{"compound": "Hf2ZrVN4", "space_group": "Pmmm, no. 47", "system": "at 9 GPa", "method": "r2SCAN meta-GGA", "unit-cell edge length a [Å]": 3.161, "unit-cell edge length b [Å]": 4.440, "cell length c [Å]": 6.221, "D_calc [g/cm3]": 10.56, "mean nearest-neighbor separation [Å]": 2.194, "distance from vanadium to the closest atom in its first coordination shell [Å]": 2.180}
{"compound": "VMo2PtTe8", "space_group": "P2/m", "method": "rev-vdW-DF2", "unit-cell edge length a [Å]": 6.368, "unit-cell edge length b [Å]": 3.657, "cell length c [Å]": 13.36, "D_calc [g/cm3]": 7.783, "mean nearest-neighbor separation [Å]": 2.728, "β (conventional cell) [deg]": 90.14}
{"compound": "Ti3Sn", "space_group": "Pmmn", "method": "r2SCAN meta-GGA", "unit-cell edge length a [Å]": 4.758, "unit-cell edge length b [Å]": 5.710, "cell length c [Å]": 5.264, "D_calc [g/cm3]": 6.091, "mean nearest-neighbor separation [Å]": 2.840, "distance from tin to the closest atom in its first coordination shell [Å]": 2.856, "experiment": "Ti3Sn (P63/mmc): density = 6 g/cm³"}
{"compound": "Sr2Zn4Ga3Sn", "space_group": "P-4m2", "method": "r2SCAN meta-GGA", "unit-cell edge length a [Å]": 4.398, "cell length c [Å]": 10.95, "D_calc [g/cm3]": 5.998, "mean nearest-neighbor separation [Å]": 2.735, "distance from strontium to the closest atom in its first coordination shell [Å]": 3.351, "maximum distance from Sr to its first-shell neighbors [Å]": 3.604}
{"compound": "TiNbC2", "space_group": "P4/mmm, no. 123", "method": "r2SCAN meta-GGA", "unit-cell edge length a [Å]": 3.123, "cell length c [Å]": 4.408, "D_calc [g/cm3]": 6.366, "mean nearest-neighbor separation [Å]": 2.204}
{"compound": "Mo3Ir2Cu3", "space_group": "R32, no. 155", "method": "r2SCAN meta-GGA", "unit-cell edge length a [Å]": 7.121, "cell length c [Å]": 7.649, "D_calc [g/cm3]": 12.80, "mean nearest-neighbor separation [Å]": 2.506}
{"compound": "C28H20N2O2S2", "space_group": "P21/c, no. 14", "system": "at 0.5 GPa", "method": "r2SCAN+D3(BJ)", "remark": "doubtful: two programs disagree under rVV10", "unit-cell edge length a [Å]": 5.427, "unit-cell edge length b [Å]": 11.28, "experiment": "C28H20N2O2S2 (P21/c): a = 5.572 Å (single crystal, 123 K, single-crystal X-ray diffraction, on the paper's own axes)"}
{"compound": "ZrRuFeAl", "space_group": "F-43m", "method": "DFT (PBEsol)", "unit-cell edge length a [Å]": 6.119, "D_calc [g/cm3]": 7.974, "mean nearest-neighbor separation [Å]": 2.650}
{"compound": "Ta3WTi2C6", "space_group": "P-3m1, no. 164", "system": "+0.5% uniaxial strain along [11-20]", "method": "r2SCAN meta-GGA", "unit-cell edge length a [Å]": 3.118, "cell length c [Å]": 15.21, "D_calc [g/cm3]": 11.56, "mean nearest-neighbor separation [Å]": 2.192, "distance from titanium to the closest atom in its first coordination shell [Å]": 2.187, "maximum distance from Ti to its first-shell neighbors [Å]": 2.205}
{"compound": "Zr3TaSi4C8", "space_group": "P1, no. 1", "method": "DFT (PBEsol)", "unit-cell edge length a [Å]": 5.940, "unit-cell edge length b [Å]": 5.974, "cell length c [Å]": 6.611, "D_calc [g/cm3]": 5.552, "mean nearest-neighbor separation [Å]": 1.952}
{"compound": "Al2Ga3N3As2", "space_group": "C2, no. 5", "method": "HSE06 hybrid DFT", "unit-cell edge length a [Å]": 10.79, "unit-cell edge length b [Å]": 4.907, "cell length c [Å]": 7.713, "D_calc [g/cm3]": 5.158, "mean nearest-neighbor separation [Å]": 2.043, "β (conventional cell) [deg]": 134.2}
{"compound": "Ca3W2N6", "space_group": "I4/mmm, no. 139", "system": "+2% biaxial strain in the (001) plane", "method": "r2SCAN meta-GGA", "unit-cell edge length a [Å]": 3.971, "cell length c [Å]": 19.47, "D_calc [g/cm3]": 6.187, "mean nearest-neighbor separation [Å]": 2.060, "distance from tungsten to the closest atom in its first coordination shell [Å]": 1.800, "maximum distance from W to its first-shell neighbors [Å]": 2.020}